At the DFT-LDA level, cubic Al3BN4 (P-43m, #215) (at p = 6 GPa) shows a volume per atom of 8.8 Å^3/atom. At the HSE level, wurtzite MgTe (P63mc) (-2% uniaxial strain along [11-20]) shows a volume per atom of 33.4 Å^3/atom. When unstrained MgTe (P63mc) is measured, the volume is 33.00 Å³/atom (diffraction). At the MACE-MPA-0 (machine-learned potential) level, quaternary Heusler MnCoNiSn shows a volume per atom of 13.7 Å^3/atom. At the r²SCAN level, monoclinic Ti2Pt3 (C2/m, #12) shows a volume per atom of 15.4 Å^3/atom. According to N12, tetragonal IrNi (P4/mmm, #123) has a volume per atom of 12.3 Å^3/atom. At the EAM (force field) level, hexagonal MgZr3 (P63/mmc, #194) shows a volume per atom of 22.5 Å^3/atom. According to GGA-PBEsol, orthorhombic Ge3SiO8 (Cmmm, #65) has a volume per atom of 9.0 Å^3/atom. According to BEEF-vdW, monoclinic InAsS (P21/m, #11) (ε_[100] = +2.4%, uniaxial) has a volume per atom of 24.9 Å^3/atom. At the GGA-PBEsol level, hexagonal Ti4GaSn (P-6m2, #187) ((11-20) in-plane biaxial strain of -1.5%) shows a volume per atom of 16.4 Å^3/atom. According to r²SCAN, tetragonal MgTi2W (P4/mmm, #123) has a volume per atom of 17.8 Å^3/atom. At the DFT-LDA level, rhombohedral elemental manganese (R-3m, #166) ((0001) in-plane biaxial strain of +2%) shows a volume per atom of 10.3 Å^3/atom. Measurements on unstrained Mn (I-43m) find a volume of 12.21 Å³/atom (298 K, diffraction). At the PET-OMAD-S (machine-learned potential) level, Sc2Te3 (R-3c) shows a volume per atom of 29.3 Å^3/atom. Experiment gives Sc2Te3 (Fddd) a volume of 29.41 Å³/atom (298 K, diffraction).